First-principles data

In the lab, Ni3S4 (Fd-3m) shows a volume of 16.05 Å³/atom (diffraction). r2SCANh predicts that Ni3S4 (Fd-3m) has a mean atomic volume of 15.6 Å3/atom.
As measured, BaHo2ZnO5 (Pnma) has a volume of 13.87 Å³/atom (diffraction). PBEsol predicts that BaHo2ZnO5 (Pnma) has a mean atomic volume of 13.4 Å3/atom.
As measured, YbTe (Fm-3m) has a zone-centre LO phonon of 145 cm⁻¹ (IR). revPBE+D3 predicts that B1 YbTe (remark: the same as its TO mode, since it is a metal in this method) has a LO(Γ) frequency of 131 1/cm.
Experimentally, Ni2Si (Pnma) has a = 5.009 Å (powder, X-ray diffraction, on the paper's own axes). optB86b-vdW predicts that δ-Ni2Si has an a-axis length of 4.993 Å, a lattice constant b of 3.719 Å and a c-axis lattice parameter of 7.034 Å.
In the lab, NaB3O5 (P21/c) shows a formation enthalpy of -2299.1 kJ/mol (monoclinic, 298 K). HSE06 gives NaB3O5 (P2_1/c) an E_form of -2.49 eV atom⁻¹.
Experiment gives CdSiAs2 (I-42d) a band gap of 1.52 eV. B3LYP predicts that chalcopyrite CdSiAs2 (I-42d) has a computed band gap Eg of 1.27 eV.
PBE predicts that CsCl-type LuIr has a magnetic moment of 0.00 μB per atom.
Measurements on LiCuVO4 (Imma) find a saturation moment per atom of 0.1643 μB (single crystal, in a saturating field, along c, 1.3 K, pulsed-field magnetisation). PBE0 predicts that LiCuVO4 (Imma) (remark: in its own antiferromagnetic order) has a magnetic moment of 0.00 μB per atom.
Measurements on Rb2TeBr6 (Fm-3m) find a = 10.774 Å (synchrotron powder X-ray diffraction). LDA predicts that cubic Rb2TeBr6 has an a-axis length of 10.429 Å.
r2SCANh gives Cr3Ir (Pm-3n) a magnetic moment of 0.07 μB per atom.
LAK predicts that Fe2Ge3 (P-4c2) has an E_form of 0.33 eV atom⁻¹.
r2SCAN+rVV10 gives orthorhombic NdGaO3 a highest zone-center phonon frequency with LO-TO splitting of 707 1/cm.
In the lab, Tm (P63/mmc) shows a longitudinal speed of sound of 3.009 km/s (293 K), a transverse speed of sound of 1.809 km/s (293 K) and a Debye temperature of 200 K (compiled low-temperature limit). PBEsol gives hexagonal close-packed Tm a longitudinal elastic wave velocity of 3.07 km s⁻¹, a shear wave velocity of 1.84 km s⁻¹ and a θ_Debye of 197 K.
In experiments on SrClF (P4/nmm), the C33 is 76.8 GPa (ultrasonic and Brillouin scattering), the C44 is 28.7 GPa (ultrasonic and Brillouin scattering) and the C66 is 31.5 GPa (ultrasonic and Brillouin scattering). r2SCAN0 gives PbFCl-type SrClF an elastic modulus C33 of 76.5 GPa, an elastic modulus C44 of 30.6 GPa and an elastic modulus C66 of 32.6 GPa.
In experiments on CdTe (F-43m), the electronic permittivity is 7.21. PBE+D3 gives CdTe an ion-clamped dielectric constant of 8.75.
When KIO4 (I41/a) is measured, the formation enthalpy is -467.2 kJ/mol (298 K). BLYP gives scheelite-type KIO4 an E_form of -0.62 eV atom⁻¹.
Measurements on Ca3Cr2Si3O12 (Ia-3d) find a C44 of 84 GPa (uvarovite, garnet, single crystal, 298 K). HSE06 predicts that Ca3Cr2Si3O12 (Ia-3d) has an elastic modulus C33 of 309 GPa, an elastic modulus C44 of 86.8 GPa and an elastic modulus C66 of 86.8 GPa.
vdW-DF3-opt2 gives h-LuMnO3 (P6_3cm) an elastic modulus C33 of 349 GPa, an elastic modulus C44 of 95.4 GPa and an elastic modulus C66 of 55.1 GPa.
r2SCAN0 predicts that Mg4Nb2O9 (P-3c1) has a computed min. direct gap of 6.50 eV.
Experiment gives AlAs (F-43m) a formation enthalpy of -116.3 kJ/mol (298.15 K). PET-OMat (a learned potential that was trained on PBE), at its own relaxed structure and not DFT's gives AlAs an E_form of -0.48 eV atom⁻¹.
In the lab, KNiF3 (Pm-3m) shows an ordered moment of 2.2 μB (perovskite, for Ni). HSE06+D3 gives cubic perovskite KNiF3 a spin contribution to the Ni magnetic moment of 1.74 Bohr magnetons.
HSE06 gives natisite-type Li2TiGeO5 (remark: of the electrons alone, at long wavelengths) a refractive index of 1.81 and a double refraction of 0.0611.
Experimentally, C (P63/mmc) has a = 2.46, c = 6.74 Å (graphite). optB88-vdW predicts that graphite (C) (P63/mmc) has an a-axis length of 2.466 Å and a c-axis lattice parameter of 6.708 Å.
r2SCAN+D4 gives KB6 (Pm-3m) an E_form of -0.07 eV atom⁻¹.